First-principles data

Cs2HfF6 (Fm-3m, cubic) / DFT-r2SCAN / electronic permittivity: 2.06 / lowest optical vibration at Γ: 31 cm⁻¹ / highest vibration at Γ, with the longitudinal shift: 586 cm⁻¹
ilmenite-type CdGeO3 / DFT-r2SCAN / electronic permittivity: 4.21 / lowest optical vibration at Γ: 114 cm⁻¹ / highest vibration at Γ, with the longitudinal shift: 704 cm⁻¹
SbAsO3 (P21) / DFT-r2SCAN / electronic permittivity: 4.23
La2SiO4Se (Pbcm) / DFT-HSE06 / electronic permittivity: 4.62 / lowest optical vibration at Γ: 36 cm⁻¹ / highest vibration at Γ, with the longitudinal shift: 977 cm⁻¹
LiMoO3F (C2/m, monoclinic) / DFT-HSE06 / electronic permittivity: 3.06 / lowest optical vibration at Γ: 71 cm⁻¹ / highest vibration at Γ, with the longitudinal shift: 1082 cm⁻¹
DySI (Pmmn, orthorhombic) / DFT-r2SCAN / electronic permittivity: 4.48
Cs2Nb3TcO12 (R3m, rhombohedral) / DFT-r2SCAN / electronic permittivity: 5.00 / lowest optical vibration at Γ: 38 cm⁻¹ / highest vibration at Γ, with the longitudinal shift: 928 cm⁻¹
Pb5Re2O12 (P-1) / DFT-r2SCAN / electronic permittivity: 4.44
BiAl(BO3)2 (R-3c, rhombohedral) / DFT-r2SCAN / electronic permittivity: 3.91 / lowest optical vibration at Γ: 80 cm⁻¹ / highest vibration at Γ, with the longitudinal shift: 1393 cm⁻¹
RbBiO2 (C2/c) / DFT-r2SCAN / electronic permittivity: 3.71 / lowest optical vibration at Γ: 59 cm⁻¹ / highest vibration at Γ, with the longitudinal shift: 593 cm⁻¹
CuGaCl4 (P-42c, tetragonal) / DFT-r2SCAN / electronic permittivity: 3.17 / lowest optical vibration: 51 cm⁻¹ / highest vibration at Γ, with the longitudinal shift: 384 cm⁻¹ / frequency of Cu in step with its own copies: 108 cm⁻¹
NaBaP (P-62m, hexagonal) / DFT-r2SCAN / electronic permittivity: 7.31
elpasolite Cs2NaBiF6 / DFT-r2SCAN / electronic permittivity: 2.40 / lowest optical vibration at Γ: 64 cm⁻¹ / highest vibration at Γ, with the longitudinal shift: 452 cm⁻¹
CsBi2CuS4 (Cmc21, orthorhombic) / DFT-r2SCAN / electronic permittivity: 10.74
rhombohedral Bi2Se3 (R-3m) / DFT-r2SCAN / electronic permittivity: 15.26 [measured: electronic permittivity 25.6 (in the basal plane, infrared reflectivity)]
monoclinic ZnMoO4 / DFT-r2SCAN / electronic permittivity: 5.46 / lowest optical vibration at Γ: 91 cm⁻¹ / highest vibration at Γ, with the longitudinal shift: 899 cm⁻¹ / mean frequency of the polar vibrations: 192 cm⁻¹
aragonite-type LaBO3 / DFT-r2SCAN / electronic permittivity: 3.58 / lowest optical vibration at Γ: 102 cm⁻¹ / highest vibration at Γ, with the longitudinal shift: 1390 cm⁻¹
cubic NaTaO3 / DFT-r2SCAN / electronic permittivity: 4.64
Cs2HfCl4F2 (C2/m, monoclinic) / DFT-r2SCAN / electronic permittivity: 2.54
CdGaAlTe4 (I-4, tetragonal) / DFT-r2SCAN / electronic permittivity: 8.00
Sb3S4Cl (P21/m, monoclinic) / DFT-r2SCAN / electronic permittivity: 9.44
Rb2CuRhCl6 (P-3m1) / DFT-r2SCAN / electronic permittivity: 4.34
Rb3TbF6 (R3, rhombohedral) / DFT-r2SCAN / electronic permittivity: 1.98 / lowest optical vibration at Γ: 51 cm⁻¹ / highest vibration at Γ, with the longitudinal shift: 467 cm⁻¹ / mean frequency of the polar vibrations: 85 cm⁻¹
ordered In0.5Ga0.5N (Pna21, orthorhombic) / DFT-r2SCAN / electronic permittivity: 6.65 / lowest optical vibration at Γ: 102 cm⁻¹ / highest vibration at Γ, with the longitudinal shift: 681 cm⁻¹ / mean frequency of the polar vibrations: 462 cm⁻¹